We ran r²SCAN on a freestanding sheet of NbWSe₄ and found that its work function Φ is 5.50 eV.
We ran PBEsol on the (010) palladium disulfide surface (Pbca, #61) (t_film = 8.4 Å) and found that its work function Φ is 4.97 eV.
When the (112̄0) molybdenum monophosphide surface (P6̄m2, #187) (t_film = 11.3 Å) is calculated with PBEsol, the work function Φ is 4.65 eV.
We ran PBE on the (112̄0) elemental ruthenium surface (t_film = 5.4 Å) and found that its work function Φ is 4.54 eV. In experiments on Ru (hexagonal close packed, P63/mmc), the work function is 4.71 eV.
When the (010) TaNb₂C₃ surface (Immm, #71) (t_film = 8.9 Å) is calculated with PBEsol, the work function Φ is 3.63 eV.
When the (112̄0) HfNbCN surface (R3m, #160) (t_film = 8.0 Å) is calculated with PBE, the work function Φ is 3.43 eV.
When a slab model of the (001) surface of CaBi₂ (approximately 9 Å thick) is calculated with LDA, the work function Φ is 3.87 eV.
When the (0001) hexagonal diamond elemental tin surface (P6₃/mmc, #194) (11.3 Å slab, dangling bonds saturated with H) is calculated with PBEsol, the work function Φ is 4.45 eV.
We ran PBE+SOC on the (001) B1 lanthanum monotelluride surface (t_film = 19.5 Å) and found that its work function Φ is 2.89 eV.
When the (111) Pt₃Hg surface (Pm3̄m, #221) (t_film = 9.3 Å) is calculated with r2SCAN+rVV10, the work function Φ is 5.23 eV.
We ran r2SCAN+rVV10 on the (101̄0) Hf₂ZrC₃ surface (P3̄m1, #164) (t_film = 8.5 Å) and found that its work function Φ is 3.99 eV.
We ran PBEsol on the (001) NiCu₂ surface (I4/mmm, #139) (t_film = 5.3 Å) and found that its work function Φ is 4.78 eV.
When the (010) surface of TaNb2WO8 (Cmm2) (10.5 Å film) is calculated with r²SCAN, the work function Φ is 4.11 eV.
We ran PBE on the (101) SrNi₂Ge₂ surface (I4/mmm, #139) (t_film = 11.5 Å) and found that its work function Φ is 4.46 eV.
When the (112̄0) VMoN₂ surface (P6̄m2, #187) (t_film = 8.5 Å) is calculated with LDA, the work function Φ is 4.75 eV.
We ran PBE+D3 on the (100) surface of PbSi2C3 (Imm2) (8.2 Å film) and found that its work function Φ is 4.92 eV.
When the (110) MnCoAl₂ surface (P4/mmm, #123) (t_film = 4.0 Å) is calculated with PBEsol, the work function Φ is 4.71 eV.
When the (112̄0) MgLu surface (P6̄m2, #187) (t_film = 8.2 Å) is calculated with PBEsol, the work function Φ is 3.28 eV.
We ran PBEsol on the (11-20) surface of Nb2CN (P3m1) (9.8 Å film) and found that its work function Φ is 3.90 eV.
We ran LDA on the (0001) hexagonal close-packed elemental magnesium surface (t_film = 10.3 Å) and found that its work function Φ is 3.89 eV. In experiments on it, the work function is 3.84 eV (hcp, (0001) face).
We ran LDA on a (100) film of NbAsP (about 8 Å thick (on the ordered crystal's own axes)) (remark: doubtful) and found that its work function Φ is 3.89 eV.
We ran PBEsol on the (100) surface of ZrTiSi2 (Pmn21) (5.6 Å film) and found that its work function Φ is 3.96 eV.
We ran PBEsol on the (0001) Li₃Ag surface (P6₃/mmc, #194) (t_film = 4.6 Å) and found that its work function Φ is 3.41 eV.
We ran LDA on the (101) dicobalt boride surface (I4/mcm, #140) (t_film = 4.8 Å) and found that its work function Φ is 5.19 eV.